We ran r²SCAN on Y3Ni2Cu (space group P4/mmm) and found that its average Bader volume per Y atom is 16.0 Å³, its average Bader volume per Ni atom is 23.1 Å³ and its average Bader volume per Cu atom is 23.7 Å³.
When Cu3 Y1 (space group Pmmn) is calculated with r²SCAN, the ε_2^inter(0.5 eV) is 74, the ε_2^inter(0.75 eV) is 66, the ε_2^inter(1 eV) is 42, the ε_2^inter(1.25 eV) is 29, the ε_2^inter(1.5 eV) is 21 and the ε_2^inter(2 eV) is 10.
We ran r²SCAN on Ag2 Ru1 Zn5 (space group I4/mmm) and found that its principal EFG component V_zz at the Ru site is -0.52 ×10²¹ V/m², its η_Q(Ru) is 0.00, its absolute value of the nuclear quadrupole coupling constant of ruthenium is 5.82 MHz, its frequency of the uppermost Ru NQR line is 1.75 MHz, its principal EFG component V_zz at the Ag site is 3.19 ×10²¹ V/m² and its η_Q(Ag) is 0.00.
When TlAgGa2Cl8 (space group R-3) is calculated with HSE, the calculated direct band gap is 4.94 eV, the calculated band gap with SOC is 4.71 eV and the calculated minimum direct band gap with spin-orbit coupling is 4.79 eV.
We ran r²SCAN+rVV10 on Nb1 Sn1 Te2 (space group P-6m2) and found that its n(Te 5s) per atom summed over filled states is 1.7, its tellurium 5s band centre (filled states only, Fermi level at zero) is -11.54 eV, its n(Te 5p) per atom summed over filled states is 4.2 and its tellurium 5p band centre (filled states only, Fermi level at zero) is -3.17 eV.
We ran r²SCAN+rVV10 on I1 O2 Rb5 (space group Cmcm) and found that its d_NN(Rb–O) is 2.63 Å and its d_NN(Rb–I) is 3.58 Å.
When Pd3 Pt1 Si2 (space group Pmc21) is calculated with r²SCAN, the optical absorption per unit volume of a small spherical particle in water between 400 and 700 nm is 14 μm²/μm³ and the optical absorption per unit volume of a small spherical particle in water between 700 and 1350 nm is 4.8 μm²/μm³.
When Ag2 F4 O2 U1 (space group C2/m) is calculated with r²SCAN, the average Bader charge of Ag is 0.82 e, the average Bader charge of U is 3.15 e, the average Bader charge of O is -0.96 e and the average Bader charge of F is -0.72 e.
When Br2 Cl6 Os1 Tl3 (space group C2/m) is calculated with r²SCAN+rVV10, the average Bader volume per Tl atom is 31.7 Å³, the average Bader volume per Os atom is 13.1 Å³, the average Bader volume per Br atom is 40.0 Å³ and the average Bader volume per Cl atom is 27.1 Å³.
We ran r²SCAN on F1 O4 P1 Ti1 (space group C2/c) and found that its energy above the convex hull is 0.0 meV per atom, its crystal binding energy relative to isolated atoms is 5.85 eV atom⁻¹ and its crystal density is 3.21 g/cm3.
We ran r²SCAN+rVV10 on Bi1 Mg3 Sb1 (space group P21/m) and found that its shear elastic modulus is 18.8 GPa, its Young's modulus E is 46.2 GPa, its Poisson's coefficient ν is 0.23, its crystal density is 4.53 g/cm3, its inverse volume compressibility is 25.8 GPa and its universal anisotropy factor A_U is 0.49.
We ran r²SCAN on Zr4C3N (space group R-3m) and found that its d_NN(Zr–C) is 2.29 Å and its d_NN(Zr–N) is 2.36 Å.
When B4 Np1 (space group P4/mbm) is calculated with r²SCAN, the density of states at the Fermi level is 0.21 per eV per atom.
When Ca1 Rh1 Ta1 (space group P4/nmm) is calculated with r²SCAN, the optical absorption per unit volume of a small spherical particle in water between 400 and 700 nm is 16 μm²/μm³ and the optical absorption per unit volume of a small spherical particle in water between 700 and 1350 nm is 7.5 μm²/μm³.
We ran r²SCAN+rVV10 on CrVS4 (space group P-6m2) and found that its average Bader volume per Cr atom is 8.9 Å³, its average Bader volume per V atom is 8.7 Å³ and its average Bader volume per S atom is 21.7 Å³.
We ran r²SCAN+rVV10 on NaOH·H2O (space group Pbca) and found that its principal EFG component V_zz at the Na site is 0.91 ×10²¹ V/m², its η_Q(Na) is 0.54, its absolute value of the nuclear quadrupole coupling constant of sodium is 2.28 MHz and its frequency of the uppermost Na NQR line is 1.19 MHz.
We ran HSE on Br2 Ce2 Si1 (space group R-3m) and found that its calculated energy gap is 0.68 eV.
We ran r²SCAN+rVV10 on Bi2 Ga1 (space group P6/mmm) and found that its Drude plasma frequency is 8.33 eV, its RMS Fermi velocity is 12.8 ×10⁵ m/s, its interconnect figure of merit ρλ is 9.57 ×10⁻¹⁶ Ω m², its smallest principal plasma frequency is 8.00 eV, its largest principal plasma frequency is 8.94 eV and its product of resistivity and electron mean free path along the most favourable axis is 8.35 ×10⁻¹⁶ Ω m².
When La2Zn3Al5 (space group Ibam) is calculated with r²SCAN, the C11 is 120 GPa, the C12 is 63.2 GPa, the C13 is 61.4 GPa, the C22 is 137 GPa, the C23 is 29.1 GPa and the C33 is 140 GPa.
When Ca1 In1 Pd1 (space group P-62m) is calculated with r²SCAN, the average Bader volume per Ca atom is 14.0 Å³, the average Bader volume per Pd atom is 27.9 Å³ and the average Bader volume per In atom is 25.6 Å³.
We ran r²SCAN on IrCuGaAl (space group Cmme) and found that its reflectivity at 450 nm is 49 %, its reflectivity at 550 nm is 49 %, its reflectivity at 633 nm is 55 % and its reflectivity at 650 nm is 56 %.
When Mg2Pt2Zn3 (space group C2/m) is calculated with r²SCAN, the optical absorption per unit volume of a small spherical particle in water between 400 and 700 nm is 17 μm²/μm³ and the optical absorption per unit volume of a small spherical particle in water between 700 and 1350 nm is 4.9 μm²/μm³.
When La2 S4 Zn1 (space group P21/m) is calculated with r²SCAN, the crystal density is 4.71 g/cm3.
We ran r²SCAN on Bi1 Ge1 Pd6 Sr2 (space group C2/m) and found that its average imaginary part of the interband relative permittivity (800–2500 nm) is 27.
We ran r²SCAN+rVV10 on tribasic lead sulfate (Pb4O2(SO4)(OH)2) and found that its a-axis hole effective mass is 0.79 m_0 and its effective mass of holes in the b direction is 4.3 m_0.
We ran r²SCAN on Ag2 Mg3 Y3 (space group P-62m) and found that its width of the hyperbolic frequency range is 0.00 eV and its average imaginary part of the interband relative permittivity (800–2500 nm) is 35.
We ran r²SCAN+rVV10 on C40H32N2O4 (space group P-1) and found that its electron effective mass at 18° from [110] is 15 m_0, its electron effective mass at 9° from the normal to the ab plane is 34 m_0 and its electron effective mass at 19° from [1−10] is 36 m_0.
When C19H16CrO3Si (space group P-1) is calculated with r²SCAN+rVV10, the n(Cr 3d) per atom summed over filled states is 5.2, the barycentre of the filled part of the Cr 3d band referenced to the valence band edge E_v is -1.34 eV, the n(H 1s) per atom summed over filled states is 0.6, the barycentre of the filled part of the H 1s band referenced to the valence band edge E_v is -5.74 eV, the n(Si 3p) per atom summed over filled states is 1.6 and the barycentre of the filled part of the Si 3p band referenced to the valence band edge E_v is -4.12 eV.
When Ca1 Fe2 O24 P6 Ti2 (space group R3) is calculated with r²SCAN+U, the C11 is 111 GPa, the C12 is 1.4 GPa, the C13 is 50.7 GPa, the C33 is 159 GPa, the C44 is 60.0 GPa and the C14 is -7.5 GPa.
Measurements on Cr1 La1 Sb3 (Pbcm) find a band gap of 0 eV (metallic, no gap). We ran r²SCAN+rVV10 on Cr1 La1 Sb3 (space group Pbcm) and found that its calculated energy gap is 0.00 eV.
When Ti2Pt2GaBi (space group I-42d) is calculated with HSE, the calculated direct band gap is 1.21 eV, the calculated band gap with SOC is 1.14 eV and the calculated minimum direct band gap with spin-orbit coupling is 1.14 eV.
We ran r²SCAN on B10 Nd2 Ni1 (space group Pbam) and found that its CIE 1976 lightness is 70, its a* is 1, its colour coordinate b* is 6 and its CIE 1976 a,b chroma is 6.